DFT results

r²SCAN+rVV10 gives PbAc₂S₄ [I4̄2d] a theoretical lowest direct bandgap of 2.70 eV and a theoretical SOC-corrected band gap of 2.24 eV.
r²SCAN+rVV10 gives Ag₂Hg₃US₆ [C2/m] an energy above the ground-state hull of 113 meV per atom, an atomization energy per atom of 3.24 eV per atom, a crystal density of 7.46 g/cc and a formation energy with SOC of -0.496 eV per atom.
r²SCAN gives CrZn₁₂ [I4/mmm] a dip position in the reflection spectrum of 630 nm and a dip reflectance of 67 %.
r²SCAN gives TiTa2Ru3 [P4/mmm] a Drude plasma frequency of 4.80 eV, an rms electron group velocity at EF of 4.10 ×10⁵ m/s, a ρλ of 9.82 ×10⁻¹⁶ Ω m², a smallest principal plasma frequency of 4.41 eV, a ħω_p (max) of 4.98 eV and a ρλ product along the best axis of 9.62 ×10⁻¹⁶ Ω m².
r²SCAN predicts that NaPt₅Ge₂ [Immm] has an ε2^inter(3 eV) of 12 and an ε2^inter(5 eV) of 5.5.
r²SCAN+rVV10 predicts that Cs6AuH2Br3 [C2/m] has an electron effective mass me* at 2° from c of 0.45 m0, a me* along b of 0.51 m0 and an electron eff. mass (2° off the (100) normal) of 1.1 m0.
r²SCAN gives Ca₂Pt₄CuGe₃ [P4̄m2] a spectral width of the indefinite-permittivity range of 0.00 eV and an interband ε2 averaged over 800–2500 nm of 33.
r²SCAN predicts that GeSi₂S₆ [C2/c] has a C46 of 6.2 GPa.
r²SCAN gives Sn-119 Moessbauer spectrometry of BaMg₄Sn₈ [I4/mmm] an average isomer shift relative to CaSnO₃ or SnO₂ of 2.67 mm/s.
r²SCAN predicts that La₁₂Si₅Bi [Immm] has an electronic DOS at the Fermi energy of 0.68 per eV per atom.
r²SCAN predicts that EuGd₂O₄ [Fd3̄m] has a Vzz(Eu) of 0.036 ×10²¹ V/m², an EFG asymmetry (Eu) of 0.61, an absolute value of the nuclear quadrupole coupling constant of europium of 0.778 MHz, a highest zero-field quadrupole resonance frequency of the Eu nuclei of 0.219 MHz, a Vzz(Gd) of -14.5 ×10²¹ V/m² and an EFG asymmetry (Gd) of 0.00.
r²SCAN gives pyrochlore Dy₂Ru₂O₇ a number of electrons in occupied 5d states per Dy atom of 1.1, a Dy 5d-band center vs. VBM (occupied states) of -4.73 eV, a number of electrons in occupied 4d states per Ru atom of 5.9, a Ru 4d-band center vs. VBM (occupied states) of -3.60 eV, a number of electrons in occupied 2p states per O atom of 4.9 and an O 2p-band center vs. VBM (occupied states) of -4.30 eV.
r²SCAN+rVV10 predicts that C₆H₄CuN₅ [P1̄] has a hole eff. mass (25° from bc-plane normal) of 4.5 m0 and a hole mass 7° off [11̄1] of 9.4 m0.
r²SCAN gives Ti₂W₃As₄ [Cm] an ε2^inter(3 eV) of 15 and an ε2^inter(5 eV) of 12.
r²SCAN gives CeCoPH [P4/nmm] a Fermi-level DOS projected onto Ce 5d orbitals (per eV per Ce atom) of 0.33, a Fermi-level DOS projected onto Ce 4f orbitals (per eV per Ce atom) of 2.16, a Fermi-level DOS projected onto Co 3d orbitals (per eV per Co atom) of 0.51, a Fermi-level DOS projected onto P 3p orbitals (per eV per P atom) of 0.27 and a Fermi-level DOS projected onto H 1s orbitals (per eV per H atom) of 0.011.
As measured, C4H2Cl2N4O2 (C2/c) has a volume of 13.65 Å³/atom (295 K, diffraction). r²SCAN+rVV10 predicts that C₄H₂Cl₂N₄O₂ [C2/c] has an average volume per atom of 12.7 Å3/atom.
r²SCAN+rVV10 gives Rb₃Ca₂USe₆ [C2/m] a theoretical lowest direct bandgap of 1.44 eV and a theoretical SOC-corrected band gap of 1.22 eV.
r²SCAN predicts that BaB2C2 [P4/mbm] has a number of electrons in occupied 5p states per Ba atom of 5.9, an occupied Ba 5p band centre relative to EF of -12.78 eV, a number of electrons in occupied 2p states per B atom of 2.3, a number of electrons in occupied 2p states per C atom of 3.6 and an occupied C 2p band centre relative to EF of -3.18 eV.
r²SCAN gives Sc₃Ni₆Si₂ [Im3̄m] a C11 of 232 GPa, a C12 of 107 GPa and a C44 of 106 GPa.
r²SCAN predicts that MgPdCuGa [F4̄3m] has an average Bader volume per Mg atom of 5.3 Å^3, an average Bader volume per Pd atom of 21.4 Å^3, an average Bader volume per Cu atom of 15.8 Å^3 and an average Bader volume per Ga atom of 15.2 Å^3.
r²SCAN predicts that Ag3Mg4F12 [Im-3] has a Bader partial charge averaged over Ag sites of 0.97 e, a Bader partial charge averaged over Mg sites of 1.80 e and a Bader partial charge averaged over F sites of -0.84 e.
r²SCAN predicts that KEuCu₂F₈ [I422] has a CBM effective mass of 26.00 m0.
r²SCAN gives BaMgPd2 [R-3m] a theoretical Eg of 0.00 eV.
r²SCAN gives Ca₂ZnAs₂ [Cmc2₁] a Vzz(Zn) of -2.65 ×10²¹ V/m², an EFG asymmetry (Zn) of 0.95, an absolute value of the nuclear quadrupole coupling constant of zinc of 7.82 MHz and a highest zero-field quadrupole resonance frequency of the Zn nuclei of 2.08 MHz.